{"formula": "B20 RuGe", "case": "+1.5% biaxial strain in the (001) plane, other dimensions held", "xc": "MACE-MPA-0+D3(BJ) (machine-learned potential)", "lowest ω_opt(Γ) (< 0 if imaginary) [cm-1]": 119.0}
{"formula": "AgCl", "sg": "No. 216", "case": "+3% uniaxial strain along [110], other dimensions held", "xc": "GFN1-xTB (tight binding)", "strain energy per atom [meV atom⁻¹]": 3.914, "uniaxial stress (tension positive) [GPa]": 1.526}
{"formula": "AlTaO₄", "sg": "No. 115", "case": "at 4.5 GPa", "measured": "AlTaO4 (C2/m) at ambient pressure: volume 11.73 Å³/atom (diffraction)", "xc": "GGA-PBE", "average volume per atom [Å³/atom]": 10}
{"formula": "wurtzite CdSe", "sg": "P63mc", "measured": "volume 28.05 Å³/atom (diffraction)", "xc": "r²SCAN", "average volume per atom [Å³/atom]": 29}
{"formula": "SnGeS₂", "sg": "No. 31", "case": "+1.5% shear strain between [001] and [010]", "xc": "LDA", "remark": "doubtful: the k-points may have missed a band edge, or a crossing of bands", "electron effective mass m* [mₑ]": 0.24}
{"formula": "Pt", "sg": "No. 225", "measured": "volume 15.09 Å³/atom (diffraction)", "xc": "GGA-PBE", "average volume per atom [Å³/atom]": 16}
{"formula": "Cs₂PbCl₃I₃", "sg": "No. 160", "xc": "GGA-PBE", "average volume per atom [Å³/atom]": 42}
{"formula": "NbWTi₂O₈", "sg": "No. 6", "case": "-1.5% biaxial strain in the (001) plane", "xc": "r²SCAN", "largest W–ligand distance in the first coordination shell [Å]": 2.039, "out-of-plane strain normal to (001) [%]": 1.789}
{"formula": "Cd6S3Se2Te", "sg": "Cm", "xc": "PET-OMat-S (machine-learned potential)", "bulk modulus B0 [GPa]": 46}
{"formula": "PbCaF₄", "sg": "No. 166", "xc": "PET-MAD-S 1.6+D3(BJ) (machine-learned potential)", "bulk modulus B0 [GPa]": 79}
{"formula": "CdZnF₄", "sg": "No. 141", "xc": "SevenNet-0 (machine-learned potential)", "lowest ω_opt(Γ) (< 0 if imaginary) [cm-1]": -171.1}
{"formula": "Mg₂BVO₆", "sg": "No. 146", "case": "-4.5% uniaxial strain along [11-20]", "xc": "HSE", "theoretical bandgap energy [eV]": 4.4}
{"formula": "Al4Se3S", "sg": "P-6m2", "xc": "PBE+D3(BJ)", "remark": "doubtful", "length of lattice vector c [Å]": 32.26}
{"formula": "NiAs-type CrAs", "sg": "P63/mmc", "measured": "CrAs (MnP type, Pnma): band gap 0 eV (a metal, no gap)", "xc": "rSCAN", "theoretical bandgap energy [eV]": 0.0}
{"formula": "3C-SiC", "sg": "F-43m", "measured": "hole mass 0.45 m_e (3C)", "xc": "GGA-PBE", "directionally averaged hole effective mass (harmonic mean) [mₑ]": 0.492}
{"formula": "Pb2HfSnO6", "sg": "P4/mmm", "case": "on the lattice of Pb2TiSnO6", "xc": "r2SCAN+rVV10", "theoretical direct gap Eg,dir [eV]": 3.017}
{"formula": "wurtzite SiGe", "xc": "GGA-PBE", "GH [GPa]": 55.76, "Young's modulus E in the Hill approximation [GPa]": 133.6, "structural energy difference relative to the P6̄m2 form [meV atom⁻¹]": 1.53, "Poisson's ratio (Voigt–Reuss–Hill average)": 0.198, "empirical Vickers hardness estimate [GPa]": 8.420}
{"formula": "GaAs", "sg": "No. 166", "measured": "GaAs (F-43m): highest zone-centre phonon 267.5 cm⁻¹ (zone-centre TO phonon)", "xc": "GFN1-xTB (tight binding)", "remark": "without LO-TO splitting", "highest phonon wavenumber at q = 0 (without LO–TO splitting) [cm-1]": 265}
{"formula": "B4 ZnO", "case": "+5.4% shear strain between [0001] and [11-20]", "measured": "unstrained ZnO (P63mc): band gap 3.44 eV", "xc": "HSE06@PBE", "theoretical bandgap energy [eV]": 2.4}
{"formula": "NaAgO", "sg": "P42/mmc", "measured": "NaAgO (I-4m2): volume 17.37 Å³/atom (diffraction)", "xc": "GGA-PBEsol", "average volume per atom [Å³/atom]": 15}
{"formula": "NiSb₂VO₆", "sg": "No. 14", "xc": "PBE+U", "E_form [eV/atom]": -1.8}
{"formula": "Mo₄FeNiB₄", "sg": "No. 12", "xc": "r²SCAN", "remark": "doubtful: it includes the strain energy of another functional's geometry", "E_form [eV/atom]": -0.4}
{"formula": "Rb₂Cs₂PCl", "sg": "No. 166", "xc": "GGA-PBE", "mass density [g/cm3]": 2.872, "avg. NN distance rNN [Å]": 3.474, "unit-cell edge length a [Å]": 5.969, "length of lattice vector c [Å]": 28.29, "average distance from the Cs site to its first coordination shell [Å]": 3.355}
{"formula": "Mg₂SSe", "sg": "No. 156", "xc": "GGA-PBEsol", "lowest ω_opt(Γ) (< 0 if imaginary) [cm-1]": 69.00, "mean high-frequency relative permittivity": 4.434}
{"formula": "GdYN₂", "sg": "No. 123", "xc": "MACE-MPA-0 (machine-learned potential)", "E_form [eV/atom]": -1.7}
{"formula": "LiSi", "sg": "No. 71", "measured": "LiSi (I41/a): density 1.852 g/cm³", "xc": "GGA-PBEsol", "mass density [g/cm3]": 1.594, "avg. NN distance rNN [Å]": 2.391, "unit-cell edge length a [Å]": 4.167, "b-axis lattice constant [Å]": 5.334, "length of lattice vector c [Å]": 6.566, "average distance from the Si site to its first coordination shell [Å]": 2.231}
{"formula": "Cd₃Pb₅O₈", "sg": "No. 44", "xc": "PBE+D3(BJ)", "mass density [g/cm3]": 8.177, "avg. NN distance rNN [Å]": 2.273, "unit-cell edge length a [Å]": 5.908, "b-axis lattice constant [Å]": 5.955, "length of lattice vector c [Å]": 17.33, "⟨dNN⟩ (Pb site, 4-fold coordination) [Å]": 2.362}
{"formula": "AgGaSTe", "sg": "No. 160", "xc": "SCAN", "theoretical bandgap energy [eV]": 0.0}
{"formula": "K₂TeCl₆", "sg": "No. 225", "case": "on the lattice of Tl2TeCl6", "xc": "LDA", "GH [GPa]": 10.79, "Young's modulus E in the Hill approximation [GPa]": 28.42, "elastic stiffness constant C11 [GPa]": 36.77, "elastic stiffness constant C12 [GPa]": 20.43, "elastic stiffness constant C44 [GPa]": 13.00}
{"formula": "Sc2MnSe4", "sg": "Fd-3m", "case": "-4.5% uniaxial strain along [001], other dimensions held", "measured": "unstrained Sc2MnSe4 (Fd-3m): ordered moment 3.57 μB (for Mn, 1.25 K, neutron powder diffraction)", "xc": "GGA-PBEsol", "highest spin magnetic moment among all atomic sites [μ_B]": 3.961, "strain energy per atom [meV atom⁻¹]": 12.54, "uniaxial stress (tension positive) [GPa]": -3.611}
{"formula": "BaSi₆N₈", "sg": "No. 44", "case": "-0.5% biaxial strain in the (100) plane", "xc": "HSE06@PBE", "theoretical bandgap energy [eV]": 4.6}
{"formula": "hcp Ru", "xc": "GFN1-xTB (tight binding)", "remark": "without LO-TO splitting", "highest phonon wavenumber at q = 0 (without LO–TO splitting) [cm-1]": 200}